Computed values

rhombohedral Mn3FeSi4 (space group #146) by r2SCAN → lattice parameter along the a axis 6.420 angstrom, c 7.796 angstrom
trigonal V2Ru (11-20) surface (space group #164), 8.4 Å film by OFR2 → E_vac − EF 4.68 eV
SrZrO3 (space group Pnma) by r2SCAN → lattice parameter along the a axis 5.839 angstrom, lattice constant b 8.209 angstrom, c 5.794 angstrom [experimental value: a = 4.101 Å (perovskite, on the paper's own axes)]
hexagonal Zr3Ti3Ge2P (space group #189) by optB88-vdW → near-Fermi-level density of states (DOS, window half-width ≈ 0.4 eV) 0.519 states/eV per atom
tetragonal Y3ScIn4 (110) surface (space group #123), 10.3 Å film by HSE06 → calculated band-gap energy 0.00 eV
SrSc2In3 (space group P4/mmm), (101) surface, 13.8 Å film by GAM (remark: doubtful: it includes the strain energy of another functional's geometry) → surface energy per unit area 1.15 J m⁻²
tetragonal Nb5Te4 (space group #87), niobium-site rhenium (12-fold site), 1 in 25 by r2SCAN+D3(BJ)-ATM → near-Fermi-level density of states (DOS, window half-width ≈ 0.4 eV) 0.491 states/eV per atom
hexagonal Mg3Y3AuCu2 (10-10) surface (space group #189), 6.4 Å film by HSE12 → calculated band-gap energy 0.00 eV
Hg4ZnSeTe4 (space group I-4), neutral Te vacancy, 30-atom cell, from the pure elements by r2SCAN → energy of formation 1.46 eV
orthorhombic BeZnTe2 (space group #33) by r2SCAN → harmonic mean of the directional hole effective masses 0.343 m0
monoclinic ordered Al0.6In0.4As0.4Sb0.6 (space group #8) by PET-MAD-S 1.6+D3(BJ) (machine-learned potential) → bulk modulus B 54 GPa
K2P3 (space group Fddd), neutral K vacancy (8-fold site), 40-atom cell by r2SCAN → total spin moment per cell 1 μ_B, maximum local spin moment 0.066 μ_B
hexagonal ZrNiGa (10-10) surface (space group #189), 17.7 Å film by vdW-DF2 (remark: doubtful: it includes the strain energy of another functional's geometry) → surface energy per unit area 1.61 J m⁻²
ZrSnS4, neutral zirconium monovacancy in a sheet, 36-atom cell by HSE06 → thickness d from the bottommost to the topmost atom 3.246 angstrom, average outward displacement of the defect's nearest neighbors -0.315 angstrom, displacement d_max of the most displaced host atom 2.039 angstrom
trigonal ScAgSe2 (10-10) surface (space group #164), 16.7 Å film by HSE06 → calculated direct band gap 1.749 eV
LuScNi2Ga4 (space group Amm2) by HSE06 → isotropic aggregate VP 5.000 km/s, aggregate shear-wave velocity VS 2.881 km/s, Debye characteristic temperature from elastic data 378.2 K
YAlGeO5 (space group Pbam), In substituting for Al, 1 in 4 by r2SCAN (remark: doubtful) → energy of substitution 5.14 eV
tetragonal ordered MgSn0.5Si0.5P2 (space group #82) by r2SCAN+rVV10 → calculated largest spacing between adjacent energy levels near the Fermi level 1.905 eV, calculated gap between the highest occupied and lowest unoccupied levels 1.905 eV
wurtzite-stannite MgCu2SiS4, copper-site niobium, 1 in 8 by PBEsol (remark: doubtful) → calculated largest spacing between adjacent energy levels near the Fermi level 0.503 eV [experimental value: undoped MgCu2SiS4 (Pmn21): band gap = 3.2 eV (powder, UV/Vis/NIR diffuse reflectance)]
trigonal KTlAu2Te2 (space group #164) by PBEsol → wavenumber of the lowest-lying optical phonon at the Brillouin zone centre (negative if imaginary) 29.43 cm^-1
tetragonal Ta3W4 (space group #139), neutral tantalum monovacancy (8-fold site), 35-atom cell by r2SCAN → average outward displacement of the defect's nearest neighbors -0.043 angstrom, displacement d_max of the most displaced host atom 0.044 angstrom
tetragonal Au2SiTe4 (101) surface (space group #121), 15.6 Å film by PBEsol → E_vac − EF 4.88 eV
GeSi3 (space group Pm), neutral Si vacancy (site 11 of 12), 32-atom cell by r2SCAN (remark: doubtful) → total spin moment per cell 0.274 μ_B, maximum local spin moment 0.036 μ_B
tetragonal MgZr4Rh5 (space group #123) by PBEsol (remark: without LO-TO splitting) → highest-frequency Γ mode without LO–TO splitting 318 cm^-1
Zr2PtNi2 (space group P4/mbm) by PBEsol → volume per atom 15.4 Å^3/atom
hexagonal CaAg6Ga4 (space group #187), silver-site gold (10-fold site), 1 in 18 by r2SCAN → lattice parameter along the a axis 7.366 angstrom, c 4.314 angstrom, avg. dopant–NN distance (10 neighbors) 2.929 angstrom, change in average atomic volume -0.075 %
rocksalt SnSe, tin-site tantalum, 1 in 16 by PBEsol (remark: doubtful: the moment doesn't fit the electron count, so bands are partly filled on this k-mesh) → total spin moment per cell 1.148 μ_B, maximum local spin moment 0.669 μ_B
AlSn5Ge8Te14 (space group Cm), far pair by PBEsol → lattice parameter along the a axis 14.68 angstrom, lattice constant b 8.491 angstrom, c 25.32 angstrom, d_min(Al–Al) 8.596 angstrom
VPd3Cu2, (101) film, about 13 Å thick ({301} on the underlying tetragonal axes) by HSE06 → E_vac − EF 4.41 eV
triclinic CdAlCl4 (space group #2) by LDA → electron effective mass 0.72 m0
tetragonal Zr4InGe (space group #124), neutral germanium monovacancy, 24-atom cell, from the pure elements by r2SCAN → energy of formation 3.46 eV
orthorhombic Li3PS4 (space group #31) by HSE06 → lattice parameter along the a axis 7.727 angstrom, lattice constant b 6.583 angstrom, c 6.186 angstrom [experimental value: a = 7.756, b = 6.563, c = 6.136 Å (298 K, time-of-flight neutron powder diffraction, on the paper's own axes)]